DFT results

MACE-MPA-0 (machine-learned potential) gives SrPBr (I4mm) a softest optical mode frequency at q = 0 (negative if unstable) of 49.49 1/cm.

GFN1-xTB (tight binding) predicts that tungsten triselenide (P4/ncc) (remark: doubtful: it relaxed to a cell whose proportions differ from the given one's by over 8%) has a softest optical mode frequency at q = 0 (negative if unstable) of 18.55 1/cm.

PET-OMAD-S (machine-learned potential) predicts that ZnHgTe2 (R3m) ((0001) plane strained biaxially by +2%, remaining dimensions unchanged) has a softest optical mode frequency at q = 0 (negative if unstable) of 28.00 1/cm.

PBE+D3 gives wurtzite InSb (P63mc) (+1.6% uniaxial strain along [1-100]) a softest optical mode frequency at q = 0 (negative if unstable) of 22.79 1/cm.

PBE gives aluminum oxide (R3m) (-1% (0001) biaxial strain) a softest optical mode frequency at q = 0 (negative if unstable) of 220.9 1/cm.

PET-OMAD-S+D3(BJ) (machine-learned potential) gives MoSTe (R3m) (+1.5% biaxial strain in the (0001) plane) a softest optical mode frequency at q = 0 (negative if unstable) of 163.1 1/cm.

PBEsol gives Li2MgZrO4 (I-4m2) (+0.8% uniaxial strain parallel to [001]) a softest optical mode frequency at q = 0 (negative if unstable) of -83.36 1/cm, a mean high-frequency relative permittivity of 4.029, an isotropically averaged refractive index n(λ → ∞) of 2.007 and a birefringence (ne − no) of 0.032.

PBE predicts that Ba2LaSbO6 (R-3) (-2% (0001) biaxial strain) has a softest optical mode frequency at q = 0 (negative if unstable) of -47.99 1/cm.

PBEsol predicts that SnZnO2 (P3m1) has a softest optical mode frequency at q = 0 (negative if unstable) of -30.34 1/cm.

PBEsol gives InAlPAs (P3m1) a softest optical mode frequency at q = 0 (negative if unstable) of 57.55 1/cm.

rev-vdW-DF2 gives SnPt2S6 (P-31m) a softest optical mode frequency at q = 0 (negative if unstable) of 83.33 1/cm.

PET-MAD-S 1.6 (machine-learned potential) gives IrInBi (F-43m) a softest optical mode frequency at q = 0 (negative if unstable) of 121.6 1/cm.

LDA gives thallium pertechnetate (I4_1/a) a softest optical mode frequency at q = 0 (negative if unstable) of 50.07 1/cm.

GFN1-xTB (tight binding) predicts that Ge3Si (C2/m) (-1.6% biaxial strain in the (100) plane) has a softest optical mode frequency at q = 0 (negative if unstable) of 61.67 1/cm.

MACE-MPA-0 (machine-learned potential) predicts that Ba2HgZnO4 (P4/mmm) (-1% (001) biaxial strain) has a softest optical mode frequency at q = 0 (negative if unstable) of 48.82 1/cm.

PBEsol gives Mg3SeTe2 (Imm2) (+3% uniaxial deformation along [100], cell otherwise fixed) a softest optical mode frequency at q = 0 (negative if unstable) of 52.62 1/cm and a mean high-frequency relative permittivity of 5.395.

SevenNet-0 (machine-learned potential) gives HfWO5 (Pmc21) a softest optical mode frequency at q = 0 (negative if unstable) of 31.32 1/cm.

PBE predicts that Mg2Ag3Zn (R-3m) has a softest optical mode frequency at q = 0 (negative if unstable) of -34.33 1/cm.

SevenNet-0 (machine-learned potential) gives Ce2CuS4 (I4/mmm) a softest optical mode frequency at q = 0 (negative if unstable) of -86.37 1/cm.

PBE+D3(BJ) predicts that WMoSSe3 (Cm) has a softest optical mode frequency at q = 0 (negative if unstable) of 107.3 1/cm, a mean high-frequency relative permittivity of 13.58 and an isotropically averaged refractive index n(λ → ∞) of 3.685.

PBEsol gives natrite (sodium carbonate) a softest optical mode frequency at q = 0 (negative if unstable) of -72.30 1/cm, a mean high-frequency relative permittivity of 2.376 and an isotropically averaged refractive index n(λ → ∞) of 1.542. When Na2CO3 (C2/m) is measured, the refractive index is 1.535 (powder).

MACE-MPA-0+D3(BJ) (machine-learned potential) gives InAlO3 (Cm) a softest optical mode frequency at q = 0 (negative if unstable) of 33.64 1/cm.

MACE-MPA-0 (machine-learned potential) gives SnSiO4 (Pc) a softest optical mode frequency at q = 0 (negative if unstable) of 53.87 1/cm.

MACE-MPA-0 (machine-learned potential) gives La2ScNbO7 (Ama2) a softest optical mode frequency at q = 0 (negative if unstable) of 48.74 1/cm.

PBE predicts that cubic aluminum nitride (F-43m) (+2% (111) biaxial strain) has a softest optical mode frequency at q = 0 (negative if unstable) of 597.2 1/cm, a mean high-frequency relative permittivity of 4.713, an isotropically averaged refractive index n(λ → ∞) of 2.171 and a birefringence (ne − no) of -0.022. When unstrained AlN (P63mc) is measured, the refractive index is 2.15 (infrared). When unstrained AlN (zinc blende, F-43m) is measured, the electronic permittivity is 4.2.

MACE-MPA-0 (machine-learned potential) gives Ag6InSn (P4/mmm) a softest optical mode frequency at q = 0 (negative if unstable) of 50.10 1/cm.

PBEsol gives bismuth sodium titanate (R3) a softest optical mode frequency at q = 0 (negative if unstable) of 101.1 1/cm, a mean high-frequency relative permittivity of 6.667, an isotropically averaged refractive index n(λ → ∞) of 2.582 and a birefringence (ne − no) of -0.216. As measured, Na0.5Bi0.5TiO3 (alloy, R3c) has a refractive index of 2.346 (film, at 2066 nm, ellipsometry).

PBEsol predicts that In2GaAlO6 (P-6m2) has a softest optical mode frequency at q = 0 (negative if unstable) of 86.85 1/cm.

PBEsol predicts that cotunnite (lead(II) chloride) (Pnma) has a softest optical mode frequency at q = 0 (negative if unstable) of 26.43 1/cm, a mean high-frequency relative permittivity of 5.211 and an isotropically averaged refractive index n(λ → ∞) of 2.283. Measurements on PbCl2 (Pnma) find an electronic permittivity of 4.5 (square of refractive index) and a refractive index of 2.22 (at 589 nm).

LDA gives a 2D form of VTeSe a softest optical mode frequency at q = 0 (negative if unstable) of 106.8 1/cm.

EAM (force field) predicts that Fe3Pb2 (R-3m) has a softest optical mode frequency at q = 0 (negative if unstable) of 57.78 1/cm.

MACE-MPA-0 (machine-learned potential) predicts that CoVSi2 (P2_1) has a softest optical mode frequency at q = 0 (negative if unstable) of 147.8 1/cm.